distrontium cuprate (Immm) was studied in r2SCAN+U, where its bulk modulus B equals 108 GPa.

scandia(120) (Pna2_1) was studied in r²SCAN, where its specific surface energy equals 1.49 J m⁻².

Within r²SCAN, MgZnGe2As4 (I-4) is found to have a ρ of 4.70 g/cm³, an E_hull (compound itself excluded from the hull) of 16 meV atom⁻¹ and an atomization energy per atom of 3.08 eV per atom.

Ga2TaNb3O12 (Cmm2) was studied in r²SCAN, where its ρ equals 6.55 g/cm³ and its atomization energy per atom equals 6.39 eV per atom.

RbGaSi7P2 (P2_1/c) was studied in HSE, where its magnetic moment per atom equals 0.00 Bohr magnetons per atom.

YCoC (P4/mmm) was studied in r²SCAN, where its ρ equals 5.77 g/cm³, its E_hull (compound itself excluded from the hull) equals 72 meV atom⁻¹, its atomization energy per atom equals 5.78 eV per atom and its DOS at EF equals 0.22 per eV per atom.

tungsten(VI) oxide (Pcc2) was studied in HSEsol, where its calculated minimum direct band gap equals 3.08 eV, its ρ equals 6.36 g/cm³ and its E_hull (compound itself excluded from the hull) equals 32 meV atom⁻¹. In the lab, WO3 (P21/c) shows a smallest direct gap of 3.5 eV (direct optical gap, photoelectrochemical) and a density of 7.27 g/cm³ (X-ray density).

Within r2SCAN+rVV10, BaGe2Te3Se2 (Fd-3m) is found to have a formation enthalpy of -0.67 eV per atom.

Within r2SCAN with the gap of HSE06, with independent particles, PdSi3P4 (I-42m) is found to have an imaginary part of the film's refractive index at 365 nm of 2.65 and an optical constant n of the film at a wavelength of 365 nm of 3.84.

NaNb2CS2 (P6_3/mmc) (spin-orbit: if heavy) was studied in r2SCAN with the coupling to phonons, where its linear specific heat coefficient γel (r2SCAN, incl. any SOC correction) equals 4.95 mJ/(mol K²).

Within Ziman's formula (on r2SCAN's electron-phonon coupling, with PBEsol's spin-orbit correction), Ir4Zn3Al (Im-3m) (spin-orbit: if heavy) is found to have a temperature coefficient of the phonon-limited resistivity at 300 K (r2SCAN, with any spin-orbit correction) of 0.352 % per K.

BaGe3 (P63/mmc) was studied in isotropic Eliashberg theory in PBEsol, where its isotropic Eliashberg Tc equals 4.6 K. As measured, it has a superconducting temperature of 4 K (P63/mmc).

DyCuO3 (Pnma) was studied in r2SCAN+U (remark: 4f moments left out), where its maximum atomic magnetic moment μ_max equals 0.85 μ_B and its saturation magnetisation μ_0M_s equals 0.00 T.

Within HSE06+D3, 1T-GeS2 (P-3m1) is found to have an atomic volume of 18.7 Å³/atom. Experiment gives GeS2 (I-42d) a volume of 22.88 Å³/atom (diffraction).

PrTiN2 (Pmmn) was studied in r²SCAN (remark: 4f moments left out), where its magnetic moment per atom equals 0.00 Bohr magnetons per atom.

BVO (Pnc2) was studied in r²SCAN, where its formation enthalpy equals -2.03 eV per atom.